Simulation summary

## Heusler Co2TiSn (No. 225)
AM05 results
a-axis lattice constant: 5.997 Å
lab value: a = 6.077 Å